When ErCuS2 (Pnma) is calculated with HSE06 hybrid DFT (remark: 4f levels left out), the calculated energy gap is 2.63 eV.
When RhNaH<sub>4</sub> (Cmcm, no. 63) is calculated with r2SCAN meta-GGA, the calculated energy gap is 0.32 eV.
We ran HSE06 hybrid DFT on Y<sub>4</sub>SrBa<sub>2</sub>O<sub>9</sub> (R3, no. 146) and found that its calculated energy gap is 5.24 eV.
When CuPS (Pnma, no. 62) is calculated with HSEsol, the calculated energy gap is 0.46 eV.
When Tl2BaHgF6 (R-3) is calculated with r2SCANh, the calculated energy gap is 4.35 eV.
When Ba<sub>2</sub>CsBr<sub>5</sub> (I4/mcm, no. 140) is calculated with HSE06 hybrid DFT, the calculated energy gap is 5.33 eV.
We ran HSE06 hybrid DFT on BiIrSe (Pca21) and found that its calculated energy gap is 1.11 eV.
We ran r2SCAN meta-GGA on kesterite Cu2ZnSnSe4 (I-4) and found that its calculated energy gap is 0.08 eV. In experiments on Cu2ZnSnSe4 (I-4), the band gap is 0.93 eV (tetragonal (kesterite or stannite), 300 K, spectroscopic ellipsometry).
We ran r2SCAN+rVV10 on AsSeI (C2/m) and found that its calculated energy gap is 1.21 eV.
We ran r2SCANh on Li3P7 (P212121) and found that its calculated energy gap is 2.61 eV.
We ran HSE06 hybrid DFT on Cs2HgPb (P63/mmc) and found that its calculated energy gap is 0.00 eV.
When KSiBO<sub>4</sub> (R-3m, no. 166) is calculated with r2SCAN+rVV10, the calculated energy gap is 5.50 eV.